orthorhombic PtRb2Se2 (space group Immm) / r²SCAN (remark: without LO-TO splitting) / highest phonon wavenumber at q = 0 (without LO–TO splitting): 211 cm-1
tetragonal AlP (space group P42/mnm) / SG4 (remark: without LO-TO splitting) / highest phonon wavenumber at q = 0 (without LO–TO splitting): 463 cm-1
η-AuSn4 (space group Ccce) / HSE06 (remark: without LO-TO splitting) / highest phonon wavenumber at q = 0 (without LO–TO splitting): 142 cm-1
monoclinic CdAu2SiSeTe3 (space group Cm), using the Ag2CdSiSeTe3 cell parameters / SevenNet-l3i5 (machine-learned potential) (remark: without LO-TO splitting) / highest phonon wavenumber at q = 0 (without LO–TO splitting): 332 cm-1
tetragonal Mg3BN3 (space group P4/mmm), under +1.2% shear between [110] and [001] / PBEsol (remark: without LO-TO splitting) / highest phonon wavenumber at q = 0 (without LO–TO splitting): 1741 cm-1
trigonal HfAgCsF6 (space group P312) / r²SCAN (remark: without LO-TO splitting) / highest phonon wavenumber at q = 0 (without LO–TO splitting): 577 cm-1
tetragonal InBa2O3Br (space group P4/nmm) / r2SCAN+D3(BJ) (remark: without LO-TO splitting) / highest phonon wavenumber at q = 0 (without LO–TO splitting): 583 cm-1
half-Heusler SnPtZr, +1.5% uniaxial strain parallel to [001] / r²SCAN (remark: without LO-TO splitting) / highest phonon wavenumber at q = 0 (without LO–TO splitting): 192 cm-1
trigonal Al2Zn2Se3Te2 (space group P-3m1) / vdW-DF3-opt2 (remark: without LO-TO splitting) / highest phonon wavenumber at q = 0 (without LO–TO splitting): 446 cm-1
PNS (space group P32) / r2SCAN+D4 (remark: without LO-TO splitting) / highest phonon wavenumber at q = 0 (without LO–TO splitting): 1212 cm-1
monoclinic Pd2Se2IBr3 (space group Pm) / r2SCAN+rVV10 (remark: without LO-TO splitting) / highest phonon wavenumber at q = 0 (without LO–TO splitting): 248 cm-1
CsRbLiInH6 (space group P3m1), -0.8% biaxial strain in the (0001) plane / PBEsol (remark: without LO-TO splitting) / highest phonon wavenumber at q = 0 (without LO–TO splitting): 1333 cm-1
cubic La3ZnO (space group Pm-3m), using the MgLa3O cell parameters / SevenNet-l3i5 (machine-learned potential) (remark: without LO-TO splitting) / highest phonon wavenumber at q = 0 (without LO–TO splitting): 278 cm-1
orthorhombic AlGa2BP4 (space group Amm2), uniaxially strained by -4.5% along [010], zero transverse strain / r2SCAN+D4 (remark: without LO-TO splitting) / highest phonon wavenumber at q = 0 (without LO–TO splitting): 676 cm-1
tetragonal InLi2Br3 (space group P-4m2), under an applied pressure of 4 GPa / LDA (remark: without LO-TO splitting) / highest phonon wavenumber at q = 0 (without LO–TO splitting): 479 cm-1
monoclinic Sn2O3 (space group C2/m) / HSE06+D3(BJ) (remark: without LO-TO splitting) / highest phonon wavenumber at q = 0 (without LO–TO splitting): 701 cm-1
monoclinic Al2Ag2Se3Te (space group C2) / r²SCAN (remark: without LO-TO splitting) / highest phonon wavenumber at q = 0 (without LO–TO splitting): 353 cm-1
tetragonal FeSb2 (space group I4/mcm) / HSE06 (remark: without LO-TO splitting) / highest phonon wavenumber at q = 0 (without LO–TO splitting): 173 cm-1; vs experiment: FeSb2 (Pnnm): highest zone-centre phonon 277 cm⁻¹ (at 5 K, by infrared reflectance, on a single crystal)
orthorhombic InPd (space group Pnma) / r²SCAN (remark: without LO-TO splitting) / highest phonon wavenumber at q = 0 (without LO–TO splitting): 186 cm-1
cubic InTa3 (space group Pm-3n), under an applied pressure of 6 GPa / r²SCAN (remark: without LO-TO splitting) / highest phonon wavenumber at q = 0 (without LO–TO splitting): 223 cm-1
tetragonal RbCsS (space group P42/mmc) / PBEsol (remark: without LO-TO splitting) / highest phonon wavenumber at q = 0 (without LO–TO splitting): 176 cm-1
hexagonal PtZr6Sb2 (space group P-62m), +1.2% (11-20) biaxial strain / SevenNet-l3i5 (machine-learned potential) (remark: without LO-TO splitting) / highest phonon wavenumber at q = 0 (without LO–TO splitting): 205 cm-1
CdO (space group I4/m) / PET-OMat-S (machine-learned potential) (remark: without LO-TO splitting) / highest phonon wavenumber at q = 0 (without LO–TO splitting): 511 cm-1; vs experiment: CdO (rocksalt, Fm-3m): highest zone-centre phonon 262 cm⁻¹ (infrared measurements)
monoclinic Sn2Li2TlCsS4 (space group Cm) / PBEsol (remark: without LO-TO splitting) / highest phonon wavenumber at q = 0 (without LO–TO splitting): 445 cm-1